Q: What does AM05 give for rhombohedral ordered PbSe₀.₅Te₀.₅ (R3̄m, #166) (P = 1 GPa)?
A: The volume per atom is 31.1 Å3/atom.

Task: estimate the PET-OMat-S (machine-learned potential) result for monoclinic Li₄LaNbN₄ (P2/m, #10).
Answer: volume per atom 11.5 Å3/atom

Task: estimate the MACE-MPA-0 (machine-learned potential) result for cubic HfSiO₄ (F4̄3m, #216).
Answer: volume per atom 23.4 Å3/atom
Measurements on HfSiO4 (I41/amd) find a volume of 10.73 Å³/atom (diffraction).

Task: estimate the r²SCAN+D3(BJ) result for 4H-GaSe (uniaxially strained by -0.5% along [112̄0]).
Answer: volume per atom 24.4 Å3/atom
Experimentally, unstrained GaSe (P63mc) has a volume of 24.41 Å³/atom (diffraction).

Q: What does DFT (PBEsol) give for orthorhombic BaSrPdO₃ (Imm2, #44) (P = 12 GPa)?
A: The volume per atom is 14.6 Å3/atom.

Task: estimate the revPBE+D3(BJ) result for tetragonal AgZn (P4/mmm, #123) (initially P4/mmm).
Answer: volume per atom 14.9 Å3/atom
In experiments on AgZn (Pm-3m), the volume is 15.72 Å³/atom (diffraction).

Task: estimate the DFT (PBEsol) result for monoclinic Ni₃Sn₂Bi₂ (C2/m, #12) (-2% (010) biaxial strain).
Answer: volume per atom 18.5 Å3/atom

Q: What does r2SCAN meta-GGA give for orthorhombic InGaAsSb (Pmm2, #25) (+0.75% (010) biaxial strain)?
A: The volume per atom is 29.0 Å3/atom.

Task: estimate the r2SCAN meta-GGA result for orthorhombic GeSi₂ (Imm2, #44) (+1.6% (001) biaxial strain).
Answer: volume per atom 21.3 Å3/atom

Q: What does rev-vdW-DF2 give for trigonal HfMoSe₃Te (P3m1, #156) (+2% (0001) biaxial strain)?
A: The volume per atom is 24.2 Å3/atom.

Q: What does PBE+D3+SOC give for trigonal Se (P3121) (remark: doubtful: it relaxed to a cell whose proportions differ from the given one's by over 8%)?
A: The volume per atom is 24.9 Å3/atom.
When it is measured, the volume is 26.10 Å³/atom (diffraction).

Task: estimate the DFT (PBEsol) result for rhombohedral HfNbCN (R3m, #160) (uniaxially strained by -0.5% along [0001]).
Answer: volume per atom 11.2 Å3/atom

Q: What does RPBE give for WRuO4 (Cmmm) (at 8 GPa)?
A: The volume per atom is 10.9 Å3/atom.

Q: What does DFT (PBEsol) give for rhombohedral BaSnTe₂ (R3̄m, #166)?
A: The volume per atom is 36.8 Å3/atom.

Task: estimate the r2SCAN meta-GGA result for wurtzite InP.
Answer: volume per atom 25.8 Å3/atom
In experiments on InP (F-43m), the volume is 25.03 Å³/atom (diffraction).

Q: What does DFT (PBE) give for trigonal Au₂PbSnO₄ (P3̄m1, #164)?
A: The volume per atom is 17.7 Å3/atom.

Task: estimate the MACE-MPA-0+D3(BJ) (machine-learned potential) result for orthorhombic ordered AlP₀.₂₅Sb₀.₇₅ (Pmm2, #25) (+2% (001) biaxial strain).
Answer: volume per atom 26.7 Å3/atom

Task: estimate the DFT (PBEsol) result for cubic PbNbO₃ (Pm3̄m, #221).
Answer: volume per atom 13.1 Å3/atom

Q: What does MACE-MPA-0 (machine-learned potential) give for orthorhombic Ge₂BiTaO₆ (Amm2, #38)?
A: The volume per atom is 16.0 Å3/atom.

Q: What does r2SCAN meta-GGA give for orthorhombic Nb₃MoRu₄ (Pmmm, #47)?
A: The volume per atom is 15.6 Å3/atom.

Task: estimate the DFT (PBEsol) result for orthorhombic ordered W₀.₆Mo₀.₄ (Fmmm, #69) (-2% (001) biaxial strain).
Answer: volume per atom 15.2 Å3/atom

Q: What does PET-OMat-S (machine-learned potential) give for tetragonal Ta₃VO₁₀ (P4mm, #99)?
A: The volume per atom is 18.4 Å3/atom.

Task: estimate the PBE+D3 result for Cd2STe (P3m1) (-0.5% uniaxial strain along [11-20]).
Answer: volume per atom 30.0 Å3/atom

Task: estimate the GFN1-xTB (tight binding) result for wurtzite CuI (P6₃mc, #186).
Answer: volume per atom 29.7 Å3/atom
Experiment gives it a volume of 28.51 Å³/atom (diffraction).

Q: What does MACE-MPA-0 (machine-learned potential) give for IrCo5 (Cmmm) (-3% uniaxial strain along [100])?
A: The volume per atom is 11.6 Å3/atom.

Task: estimate the r2SCAN meta-GGA result for fcc Fe (Fm-3m) (remark: not the ground state; doubtful).
Answer: volume per atom 12.1 Å3/atom
Experimentally, Fe (Fm-3m) has a volume of 11.89 Å³/atom (diffraction).

Q: What does DFT (PBE) give for trigonal ordered Cd₀.₅Zn₀.₅S (P3m1, #156) (P3m1-ordered, unlike-pair fraction 12%)?
A: The volume per atom is 22.9 Å3/atom.

Q: What does r2SCAN meta-GGA give for InGaAlAs3 (Cm)?
A: The volume per atom is 24.5 Å3/atom.

Task: estimate the PBEsol+D3(BJ) result for trigonal MgZn₂S₂Se (P3m1, #156).
Answer: volume per atom 20.8 Å3/atom

Q: What does DFT (PBEsol) give for rhombohedral InSc₃O₆ (R3, #146)?
A: The volume per atom is 11.9 Å3/atom.

Task: estimate the GFN1-xTB (tight binding) result for orthorhombic ordered W₀.₅Mo₀.₅Se₂ (Pmma, #51) (+3% (100) biaxial strain).
Answer: volume per atom 20.4 Å3/atom

Task: estimate the PET-OMAD-S+D3(BJ) (machine-learned potential) result for hexagonal GaB₅N₆ (P6̄2m, #189).
Answer: volume per atom 9.4 Å3/atom